| Formula | Space group | Method | Result | experiment |
|---|---|---|---|---|
| K2NiF4 | I4/mmm | HSE06 | clamped-ion dielectric permittivity ε(∞) 2.10; index of refraction (n) 1.45; refractive index anisotropy (Δn) 0.013; R (below Eg) 0.034; electronic polarisability 6.71 Å³ per formula unit | refractive index 1.432 (powder, at 589 nm, grain immersion in white light) |
| cubic Na2MoO4 | - | HSE06 | clamped-ion dielectric permittivity ε(∞) 2.75; index of refraction (n) 1.66; refractive index anisotropy (Δn) 0.000; R (below Eg) 0.061; electronic polarisability 8.19 Å³ per formula unit | refractive index 1.714 (powder, at 589 nm, grain immersion) |
| Sm2(CN2)3 | #12 | r²SCAN | clamped-ion dielectric permittivity ε(∞) 4.25; ε0 − ε∞ 6.40; index of refraction (n) 2.06; refractive index anisotropy (Δn) 0.687; R (below Eg) 0.120; electronic polarisability 18.5 Å³ per formula unit | - |
| BiGeTe3 | P-31m | r2SCAN and r2SCAN+rVV10 | clamped-ion dielectric permittivity ε(∞) 14.8; ε0 − ε∞ 13.6; index of refraction (n) 3.85; refractive index anisotropy (Δn) 0.778; R (below Eg) 0.345; electronic polarisability 33.4 Å³ per formula unit | - |
| FeVSbO6 | #102 | HSE06 | clamped-ion dielectric permittivity ε(∞) 5.46; index of refraction (n) 2.34; refractive index anisotropy (Δn) 0.119; R (below Eg) 0.160; electronic polarisability 13.7 Å³ per formula unit | - |
| copper chromium titanium selenide CuCr4TiSe8 | #216 | r2SCAN+U and HSE06 | clamped-ion dielectric permittivity ε(∞) 11.7; ε0 − ε∞ 4.40; index of refraction (n) 3.42; refractive index anisotropy (Δn) 0.000; R (below Eg) 0.300; electronic polarisability 55.5 Å³ per formula unit | - |
| perovskite CaSnO3 | - | HSE06 | clamped-ion dielectric permittivity ε(∞) 3.75; index of refraction (n) 1.94; refractive index anisotropy (Δn) 0.009; R (below Eg) 0.102; electronic polarisability 7.07 Å³ per formula unit | - |
| barium cobalt uranium oxide Ba2CoUO6 | #225 | HSE06 | clamped-ion dielectric permittivity ε(∞) 4.38; index of refraction (n) 2.09; refractive index anisotropy (Δn) 0.000; R (below Eg) 0.125; electronic polarisability 18.7 Å³ per formula unit | - |